Calculated properties

formula	space group	system	functional	remark	result	measured
CrMoN₂	P3̄m1, #164	-	DFT (r2SCAN)	doubtful: it includes the strain energy of another functional's geometry	formation energy -0.47 eV/atom	-
HfZrTi2O8	Cm	-1% uniaxial strain along [010]	DFT (PBEsol)	without LO-TO splitting	highest zone-center phonon frequency 850 cm-1	-
PbGeO₂	-	nanosheet	DFT (r2SCAN)	-	electron affinity 2.08 eV	-
TaNbO5	P21/m	+2.4% uniaxial strain along [010]	DFT (PBE)	-	longest distance from O to its first shell of neighbours 2.177 Å; mean transverse strain -0.194 %	-
β-tin Si	I41/amd	-	DFT (PBEsol)	-	longitudinal speed of sound in a polycrystal 7.702 km/s; transverse speed of sound in a polycrystal 4.059 km/s; elastic Debye temperature 547.6 K	Si (Fd-3m): longitudinal speed of sound = 8.95 km/s (298 K, isotropic average from elastic moduli), transverse speed of sound = 5.5 km/s, Debye temperature = 630 K (approximate, rounded value)
Sb₈Te₉	R3̄m, #166	+1% [112̄0] uniaxial strain	PBE+D3(BJ)	-	energy relative to the unstrained cell 0.476 meV/atom; uniaxial stress, positive in tension 0.497 GPa	-
wurtzite LiI	-	-	GLLB-SC	-	mean electron effective mass 0.36 m_e	-
L21 YAu₂In	-	-	PET-OMAD-S (machine-learned potential)	without LO-TO splitting	highest zone-center phonon frequency 152 cm-1	-
SiO2	P6222	+0.75% shear strain between [1-100] and [11-20]	PBE+D3(BJ)	-	calculated smallest direct gap 5.833 eV	unstrained SiO2 (P42/mnm): optical gap = 8.75 eV (single crystal, 290 K, optical absorption threshold)
MoWRu4Co2	P-6m2	-2% biaxial strain in the (0001) plane	DFT (PBE)	-	net magnetic moment 0.36 μB/atom	-
In3B2P2As3	R3m	-	MACE-MPA-0 (machine-learned potential)	-	formation energy 0.14 eV/atom	-
Ge5SiN8	R-3m	-	DFT (r2SCAN)	-	lattice constant a 5.760 Å; lattice constant c 14.09 Å; density 6.193 g/cm³; mean distance to the nearest neighbour 1.906 Å; shortest distance from Ge to its first shell of neighbours 1.870 Å; longest distance from Ge to its first shell of neighbours 1.988 Å	-
Cd₃HgSe₂Te₂	Pmm2, #25	-	DFT (LDA)	doubtful	shear modulus (Hill average) 13.86 GPa; Young's modulus (Hill average) 38.10 GPa; Poisson's ratio (Hill average) 0.374; longitudinal speed of sound in a polycrystal 3.256 km/s; transverse speed of sound in a polycrystal 1.459 km/s; elastic Debye temperature 157.1 K	-
CdZnSeTe	R3m, #160	biaxially strained by +1.6% in the (0001) plane, cell otherwise fixed	PET-MAD-S 1.6 (machine-learned potential)	-	energy relative to the unstrained cell 4.817 meV/atom; mean in-plane stress, positive in tension 1.624 GPa	-
Ga₃AsSb₂	P3m1, #156	+1% isotropic strain within the (0001) plane	DFT (LDA)	-	volume 26.2 Å³/atom	-
In5Al3N8	C2/m	+0.5% biaxial strain in the (010) plane	DFT (r2SCAN)	-	lattice constant a 11.00 Å; lattice constant b 6.275 Å; lattice constant c 5.459 Å; density 7.163 g/cm³; mean distance to the nearest neighbour 2.169 Å; shortest distance from N to its first shell of neighbours 2.113 Å	-
SiC	Cm, #8	+0.8% [010] uniaxial strain	GFN1-xTB (tight binding)	-	volume 11.7 Å³/atom	unstrained SiC (R3m): volume = 10.36 Å³/atom (diffraction)
TiTaAl₄	Imma, #74	+1.6% isotropic strain within the (100) plane	SevenNet-0 (machine-learned potential)	-	energy relative to the unstrained cell 2.255 meV/atom; mean in-plane stress, positive in tension 1.354 GPa	-
CuO	P4₂/mmc, #131	-	DFT (LDA)	-	lowest optical phonon at the zone centre (negative if imaginary) 165.1 cm⁻¹	-
rhombohedral KNbO₃	-	+0.5% [112̄0] uniaxial strain	HSE06@PBE	-	calculated smallest direct gap 5.120 eV	-
PbCdTe2	P-6m2	at 1.5 GPa	DFT (LDA)	-	density of states within about 0.2 eV of the Fermi level 0.401 states/eV per atom	-
Pb₃S₂Se	Immm, #71	+1.5% [100] uniaxial strain	DFT (PBEsol)	-	lowest optical phonon at the zone centre (negative if imaginary) 31.88 cm⁻¹	-
CuGa	P4/mmm, #123	-	PBEsol+D3(BJ)	doubtful	mean Fermi velocity 10.00 10⁵ m/s	-
HfTe₂	P3̄m1, #164	in the unit cell of PdTe₂	optB88-vdW	-	density of states within about 0.2 eV of the Fermi level 0.265 states/eV per atom; mean Fermi velocity 4.721 10⁵ m/s	-